Computed values

Within PBEsol, FeNiB [Ima2] (+2.4% uniaxial strain along [010], other dimensions held) is found to have a calculated band gap of 0.0 eV. Within r²SCAN, MoAlB MAB phase [Cmcm] (at 10 GPa) is found to have an average volume per atom of 11 Å^3/atom. In experiments on MoAlB (Cmcm) at ambient pressure, the volume is 11.61 Å³/atom (diffraction). NaS (sodium disulfide) [P-62m] (at 6 GPa) was studied in PET-OMat-S (machine-learned potential), where its average volume per atom equals 20 Å^3/atom. Measurements on NaS (R-3m) at ambient pressure find a volume of 26.23 Å³/atom (diffraction). Within GFN1-xTB (tight binding), willemite-II silicon nitride (+1% uniaxial strain along [111]) is found to have a lowest Γ-point phonon frequency excluding acoustic modes (imaginary reported as negative) of 234.5 1/cm. CdI2-type tin(IV) selenide (-1% biaxial strain in the (0001) plane) was studied in PBE+D3(BJ), where its out-of-plane strain normal to (0001) equals 1.074 %. Within SevenNet-l3i5 (machine-learned potential), VSi2C3 [P3m1] is found to have an average volume per atom of 11 Å^3/atom. Within PBE, SrAl4O7 (strontium dialuminate) [C2/c] (-1.2% uniaxial strain along [100]) is found to have a calculated minimum direct band gap of 3.957 eV. In experiments on SrAl4O7 (C2/c), the optical gap is 5.11 eV (powder, doped with 15% Dy3+, combustion synthesis, UV absorption). AlTaSe4 [I41md] was studied in PBEsol, where its formation energy from the elements equals -0.6 eV/atom.